Q: What does PBEsol give for Ru3Rh4Co [Amm2]?
A: The density of electronic states g(E) within roughly 0.2 eV on either side of the Fermi level is 1.254 states/eV per atom and the maximum spin magnetic moment on a single atom is 0.000 Bohr magnetons.

Q: What does PBEsol give for Hf2IrGe2 [P4/mbm]?
A: The density of electronic states g(E) within roughly 0.2 eV on either side of the Fermi level is 0.459 states/eV per atom.

Task: estimate the LDA result for Au4AgBi [C2/m].
Answer: density of electronic states g(E) within roughly 0.2 eV on either side of the Fermi level 0.281 states/eV per atom

Q: What does AM05 give for Au4Pb [I4/m]?
A: The density of electronic states g(E) within roughly 0.2 eV on either side of the Fermi level is 0.317 states/eV per atom.

Q: What does PBEsol give for Fe2Pd2Ni5 [C2/m] (-1.5% biaxial strain in the (010) plane)?
A: The density of electronic states g(E) within roughly 0.2 eV on either side of the Fermi level is 0.810 states/eV per atom, the spin polarization near EF is -60.69 %, the maximum spin magnetic moment on a single atom is 2.866 Bohr magnetons, the strain energy is 3.858 meV/atom and the mean in-plane stress (negative in compression) is -3.701 GPa.

Q: What does HSEsol give for AlMo5 [Cmmm] (+0.75% biaxial strain in the (010) plane)?
A: The density of electronic states g(E) within roughly 0.2 eV on either side of the Fermi level is 0.642 states/eV per atom, the strain energy is 2.209 meV/atom and the mean in-plane stress (negative in compression) is 3.017 GPa.

Q: What does PBEsol give for AgCuCoSn [Pmmm]?
A: The density of electronic states g(E) within roughly 0.2 eV on either side of the Fermi level is 0.653 states/eV per atom and the average vF is 3.691 10⁵ m/s.

Measurements on TiAu (Pmma) find an ordered moment of 0.15 μB (for Ti, at 2 K, by neutron diffraction, on a polycrystal).
Q: What does LDA (VWN) give for B2 TiAu (at 5 GPa)?
A: The density of electronic states g(E) within roughly 0.2 eV on either side of the Fermi level is 1.767 states/eV per atom, the average vF is 2.616 10⁵ m/s and the maximum spin magnetic moment on a single atom is 0.001 Bohr magnetons.